First-principles data

compound & symmetry & system & measured & theory & remark & result \\
\hline
CuPt-ordered InAlP2 & R3m & - & In0.5Al0.5P (zincblende random alloy, F-43m): smallest direct gap 2.6 eV (film, low-temperature optical absorption) & DFT (PBEsol) & - & calculated E_g (direct) 1.526 eV \\
LiAu₂Si & No. 225 & - & - & PET-OMat-S (machine-learned potential) & without LO-TO splitting & highest optical phonon frequency at Γ 338 cm-1 \\
CaClBr & No. 11 & - & - & DFT (PBEsol) & - & static dielectric constant ε_0 7.1 \\
MgZr & No. 129 & - & - & DFT (PBEsol) & - & atomic volume 22.3 Å^3/atom \\
Cd₂Mg₂SeS₃ & No. 5 & - & - & HSE06 hybrid DFT & - & mean distance between the magnesium site and the 4 closest atoms 2.483 Å \\
Li4IrO4 & C2/m & - & - & r2SCAN meta-GGA & not the ground state; without LO-TO splitting & highest optical phonon frequency at Γ 784 cm-1 \\
MgCuAl & I4mm & on the lattice of MgZnAl & - & HSE12s & doubtful: the k-mesh, or the interpolation on it, may be too coarse & density of states N(E) averaged over approximately E_F ± 0.2 eV 0.310 states/eV per atom; ⟨v_F⟩ 10.76 10⁵ m/s \\
B2 PdAl & No. 221 & - & - & HSE06 hybrid DFT & without LO-TO splitting & highest optical phonon frequency at Γ 229 cm-1 \\
In₂Ga₂SSe₃ & No. 6 & - & - & optB86b-vdW & - & electron effective mass 0.13 m0 \\
GaY₂ScN₄ & No. 8 & - & - & HSE06 hybrid DFT & - & calculated VBM–CBM gap 1.80 eV \\
delafossite silver aluminate & No. 166 & - & AgAlO2 (P63/mmc): volume 11.09 Å³/atom (diffraction) & LAK & - & atomic volume 11.4 Å^3/atom \\
α-lead(II) oxide & No. 129 & uniaxially strained by +1.5% along [001] & unstrained PbO (litharge (α, tetragonal), P4/nmm): band gap 1.9 eV & DD-PBE0 & - & calculated VBM–CBM gap 2.04 eV \\